| Crystal | Symmetry | experimental value | Method | Remark | Formation energy [eV per atom] |
|---|---|---|---|---|---|
| orthorhombic RuMo<sub>2</sub>Al | Ama2 | - | PET-MAD-S 1.6 (machine-learned potential) | - | -0.2 |
| rhombohedral NaLaTe<sub>2</sub> | R-3m | - | OFR2 | - | -1.5 |
| tetragonal Sr<sub>2</sub>CaAl | P4/mmm | - | DFT-PBEsol | - | -0.1 |
| orthorhombic MgPb<sub>2</sub>S<sub>2</sub>Se | Immm | - | DFT (LDA) | - | -0.8 |
| monoclinic SrPbO<sub>3</sub> | C2/m | SrPbO3 (Pnma): formation enthalpy = -949.4 kJ/mol (powder, 298.15 K, isoperibol solution calorimetry in 6M HCl) | SevenNet-l3i5+D3(BJ) (machine-learned potential) | - | -1.8 |
| AuCuGa2O4 | P-6m2 | - | DFT-PBEsol | - | -1.3 |
| tetragonal MgAu<sub>2</sub>Al | P4/mmm | - | DFT (r2SCAN) | - | -0.5 |
| CaAu2P4 | I4/mmm | - | AM05 | doubtful: it includes the strain energy of another functional's geometry | -0.2 |
| rhombohedral Al<sub>2</sub>B<sub>2</sub>P<sub>3</sub>Sb | R3m | - | hybrid DFT (HSE06) | doubtful: it includes the strain energy of another functional's geometry | -0.2 |
| Zr4RuPd | P4/mmm | - | SevenNet-l3i5 (machine-learned potential) | doubtful: it relaxed to a cell whose proportions differ from the given one's by over 8% | -0.4 |
| cubic Ti<sub>2</sub>WPt | Fm-3m | - | r2SCAN+rVV10 | - | -0.6 |
| La2ScInN4 | P4/mmm | - | DFT (r2SCAN) | - | -1.1 |
| NaTlSe2 | R3m | - | r2SCAN-L | - | -0.6 |
| Nb3As | Pm-3n | - | revTPSS | - | -0.5 |
| monoclinic BaZnIn | C2/m | - | hybrid DFT (HSE06) | - | -0.4 |
| ZrTaC | C2/m | - | DFT-PBEsol | - | -0.6 |